DFT results

At the MACE-MPA-0 (machine-learned potential) level, Sr2ScRuO6 (space group #148) (remark: without LO-TO splitting) shows a highest optical phonon frequency at Γ of 745 cm⁻¹. At the PBEsol level, magnesia (MgO) (space group #225) (remark: without LO-TO splitting) shows a highest optical phonon frequency at Γ of 386 cm⁻¹. In experiments on MgO (Fm-3m), the highest zone-centre phonon is 396 cm⁻¹ (rocksalt, single crystal, 300 K, infrared spectroscopic ellipsometry). According to PET-OMAD-S (machine-learned potential), CrTeMo2O12 (space group I4mm) (remark: without LO-TO splitting) has a highest optical phonon frequency at Γ of 1016 cm⁻¹. At the PBEsol level, Sc2GaN3 (space group P-3m1) (-1% biaxial strain in the (0001) plane) (remark: without LO-TO splitting) shows a highest optical phonon frequency at Γ of 663 cm⁻¹. According to SevenNet-l3i5 (machine-learned potential), VHfCN (space group #160) (remark: without LO-TO splitting) has a highest optical phonon frequency at Γ of 661 cm⁻¹. At the PET-OMat-S+D3(BJ) (machine-learned potential) level, arsenic selenide (As2Se3) (space group #12) (remark: without LO-TO splitting) shows a highest optical phonon frequency at Γ of 246 cm⁻¹. At the CHGNet 0.3.0+D3(BJ) (machine-learned potential) level, cubic cesium lead trifluoride (space group #221) (+1% [001] uniaxial strain) (remark: without LO-TO splitting) shows a highest optical phonon frequency at Γ of 167 cm⁻¹. At the PET-OMat-S (machine-learned potential) level, GaAl5N3As3 (space group #156) (remark: without LO-TO splitting) shows a highest optical phonon frequency at Γ of 647 cm⁻¹. At the MACE-MPA-0 (machine-learned potential) level, TiTaWCo9 (space group #99) (remark: without LO-TO splitting) shows a highest optical phonon frequency at Γ of 274 cm⁻¹. At the SevenNet-l3i5 (machine-learned potential) level, TaCr2 (space group P63/mmc) (at 10 GPa) (remark: without LO-TO splitting) shows a highest optical phonon frequency at Γ of 368 cm⁻¹. According to LDA, an ultrathin sheet of carbon (C) (uniaxial strain of +3% parallel to the shortest primitive vector, no Poisson relaxation) (remark: without LO-TO splitting) has a highest optical phonon frequency at Γ of 1529 cm⁻¹. According to r2SCAN, ordered Ta0.5Nb0.5P (space group #44) ((010) plane strained biaxially by +2.4%, remaining dimensions unchanged) (remark: without LO-TO splitting) has a highest optical phonon frequency at Γ of 378 cm⁻¹. At the SevenNet-0 (machine-learned potential) level, lithium bismuthate (LiBiO3) (space group #167) (remark: without LO-TO splitting) shows a highest optical phonon frequency at Γ of 573 cm⁻¹. At the r2SCAN+D3(BJ)-ATM level, InGaAl2N4 (space group I-4) (remark: without LO-TO splitting) shows a highest optical phonon frequency at Γ of 726 cm⁻¹. At the PET-OMat-S (machine-learned potential) level, ordered CdSe0.5Te0.5 (space group #156) ((0001) plane strained biaxially by +3%, remaining dimensions unchanged) (remark: without LO-TO splitting) shows a highest optical phonon frequency at Γ of 151 cm⁻¹. At the PBE level, ordered Ge0.875Si0.125 (space group #38) (+2.25% shear, axes [001] and [100]) (remark: without LO-TO splitting) shows a highest optical phonon frequency at Γ of 370 cm⁻¹. According to PBEsol, Hg3S2Te (space group #156) (remark: without LO-TO splitting) has a highest optical phonon frequency at Γ of 268 cm⁻¹. At the MACE-MPA-0 (machine-learned potential) level, PbZrO2Se (space group #123) (7.5 GPa) (remark: without LO-TO splitting) shows a highest optical phonon frequency at Γ of 443 cm⁻¹. According to PET-OMat-S (machine-learned potential), Ga3PAsSb (space group #156) (remark: without LO-TO splitting) has a highest optical phonon frequency at Γ of 327 cm⁻¹. At the PBEsol level, MgPbO2 (space group #129) (+1.6% strain along [001], no Poisson relaxation) (remark: without LO-TO splitting) shows a highest optical phonon frequency at Γ of 643 cm⁻¹. At the LDA level, CuPt-ordered Ga0.5Al0.5As (space group #160) (-0.75% [0001] uniaxial strain) (remark: without LO-TO splitting) shows a highest optical phonon frequency at Γ of 368 cm⁻¹. According to PET-OMat-S (machine-learned potential), Sc3HfRu8 (space group #160) (remark: without LO-TO splitting) has a highest optical phonon frequency at Γ of 292 cm⁻¹. According to PBE, cubic sodium tantalum oxide (space group #221) (-3% [001] uniaxial strain) (remark: without LO-TO splitting) has a highest optical phonon frequency at Γ of 677 cm⁻¹. According to r2SCAN, wurtzite gallium(III) nitride (space group #186) (under biaxial strain of -1% in the (0001) plane) (remark: without LO-TO splitting) has a highest optical phonon frequency at Γ of 706 cm⁻¹. In experiments on unstrained GaN (P63mc), the highest zone-centre phonon is 692 cm⁻¹ (300 K, inelastic x-ray scattering).